compound & space group & system & theory & atomic volume [Å^3/atom] & measured \\
\hline
orthorhombic BaLaTe$_4$ & #51 & - & r2SCAN & 34.7 & - \\
Ba7YW8O32 & C2 & - & B3LYP & 16.8 & - \\
rhombohedral Bi$_2$Sb$_2$S$_3$ & #166 & no spin & r²SCAN+D4 & 28.0 & - \\
BaPd2Ge & Pmmn & - & r2SCAN & 23.6 & - \\
monoclinic Ag$_2$Nb$_4$O$_{11}$ & #9 & - & r2SCAN & 12.2 & volume = 12.12 Å³/atom (diffraction) \\
monoclinic AsSeS & #12 & - & r2SCAN & 23.7 & - \\
orthorhombic lanthanum tantalum oxynitride & #69 & - & HSE06 & 13.0 & - \\
Li2PbGeS4 & I-42m & - & HSE06 & 20.8 & - \\
orthorhombic cadmium sulphate & #63 & - & r2SCAN & 13.2 & CdSO4 (Pmn21): volume = 12.12 Å³/atom (diffraction) \\
orthorhombic Ca$_2$PdO$_3$ & #71 & - & r2SCAN & 13.1 & - \\
trigonal Mg$_2$VO$_3$ & #164 & - & HSE06 & 9.5 & - \\
tetragonal ZnIn$_2$SnAs$_4$ & #121 & - & HSE06+D3 & 25.9 & - \\
CaBe2Ge2-type LaPt$_2$Ge$_2$ & - & - & r²SCAN+rVV10 & 19.2 & - \\
Sc3C2 & R-3m & - & r²SCAN+rVV10 & 16.7 & - \\
rhombohedral BaEuO$_2$ & #166 & - & r2SCAN & 18.3 & - \\
xenotime-type ErAsO$_4$ & - & - & r2SCAN & 12.8 & - \\
hexagonal Gd$_2$Co$_7$B$_3$ & #191 & - & r2SCAN & 11.6 & - \\
hexagonal Sc$_3$Al & #194 & - & PBEsol & 21.0 & - \\
SrPd5 & P6/mmm & - & r2SCAN & 18.6 & volume = 18.66 Å³/atom (diffraction) \\
monoclinic copper germanium sulfide & #9 & - & HSE06+D3 & 17.8 & - \\
cubic bismuth nitride & #225 & - & r2SCAN & 16.7 & - \\
trigonal Mn$_3$Nb$_6$O$_{11}$ & #164 & - & r²SCAN+U & 12.3 & - \\
kesterite ZnAg$_{2}$GeS$_{4}$ & I-4 & - & r2SCAN & 21.5 & - \\
triclinic Be$_8$Al$_8$VSi$_7$N$_{24}$ & #1 & - & r2SCAN & 9.1 & - \\